- Co3Pd (Imm2), -2% strain applied along the [100] axis: DFT-PBEsol volume per atom 11.5 Å3/atom
- AsTaO4 (Cmmm): MACE-MPA-0 (machine-learned potential) volume per atom 12.5 Å3/atom
- Sn2CSi5 (Cmm2), -2.25% strain applied along the [010] axis: PET-OMat-S (machine-learned potential) volume per atom 20.5 Å3/atom
- Ca2HfSnO6 (C2/m): vdW-DF-cx volume per atom 12.9 Å3/atom
- MgZnO2 (P4/mmm), -0.8% strain applied along the [110] axis: DFT-PBE volume per atom 9.9 Å3/atom
- Pt8PI (P-4): DFT-PBE volume per atom 16.9 Å3/atom
- MoReTe4 (P-6m2): rev-vdW-DF2 volume per atom 25.5 Å3/atom
- TcMn2Ga2Al10 (Cm): DFT-PBE volume per atom 15.0 Å3/atom
- AlB5N3P3 (P3m1): GFN1-xTB (tight binding) volume per atom 9.8 Å3/atom
- half-Heusler yttrium platinum antimonide: DFT-r2SCAN volume per atom 23.8 Å3/atom [experiment: volume 23.05 Å³/atom (diffraction)]
- 6H-silicon carbide, +0.5% strain applied along the [11-20] axis: WC volume per atom 10.5 Å3/atom [experiment: unstrained SiC (6-layer polytype, P63mc): volume 10.36 Å³/atom (diffraction)]
- MgCd3S2Se2 (Cm): DFT-PBEsol volume per atom 25.9 Å3/atom
- rock-salt nickel oxide: DFT-PBEsol (remark: doubtful) volume per atom 8.6 Å3/atom [experiment: volume 9.11 Å³/atom (diffraction)]
- ScGaSi2O7 (C2): DFT-PBE volume per atom 11.2 Å3/atom
- Tl2NiFeF7 (Imma): PBE+U volume per atom 15.9 Å3/atom
- IrCo4Al7 (Pmmm), +0.5% biaxial strain in the (001) plane: PET-OMat-S (machine-learned potential) volume per atom 15.0 Å3/atom
- W3MoO12 (P4mm), at 8 GPa: SevenNet-0 (machine-learned potential) volume per atom 13.9 Å3/atom
- Hg2SO4 (P2/c), -2% biaxial strain in the (001) plane: rev-vdW-DF2 volume per atom 16.8 Å3/atom [experiment: unstrained Hg2SO4 (P2/c): volume 16.61 Å³/atom (diffraction)]
- CuAu-type InGaP2, +0.75% strain applied along the [110] axis: PET-OMat-S (machine-learned potential) volume per atom 23.6 Å3/atom
- HgZnS2 (P3m1), -1.6% strain applied along the [0001] axis: Stillinger-Weber (force field) volume per atom 22.2 Å3/atom
- Cu4InGa3O8 (P-3m1), -1.5% biaxial strain in the (0001) plane: DFT-PBE volume per atom 11.9 Å3/atom
- GeSi7C8 (P3m1): DFT-r2SCAN volume per atom 10.5 Å3/atom
- Ca2WMoO8 (C2), -1.2% uniaxial strain along [010]: DFT-PBE volume per atom 14.2 Å3/atom
- B2 MgAu (Pm-3m): DFT-PBE volume per atom 18.0 Å3/atom [experiment: volume 17.31 Å³/atom (diffraction)]
- Bi4NO4I (C2/m): SevenNet-0 (machine-learned potential) volume per atom 19.6 Å3/atom
- ScPb2NbO6 (Amm2): MACE-MPA-0 (machine-learned potential) volume per atom 14.5 Å3/atom
- InAlN2 (P3m1), +3% uniaxial strain along [0001]: PBE+D3(BJ) volume per atom 13.2 Å3/atom
- La2FeAlO6 (P4/mmm): DFT-PBEsol volume per atom 10.9 Å3/atom
- EuIr2Ge2 (I4/mmm): DFT-PBE volume per atom 18.6 Å3/atom
- Ge2Sb2SeTe4 (Cm): DFT-PBEsol volume per atom 28.9 Å3/atom
- HfTa2Nb2N5 (I4mm), +0.8% biaxial strain in the (001) plane: DFT-PBEsol volume per atom 10.8 Å3/atom
- Zn2SSe (R3m): DFT-PBEsol volume per atom 20.7 Å3/atom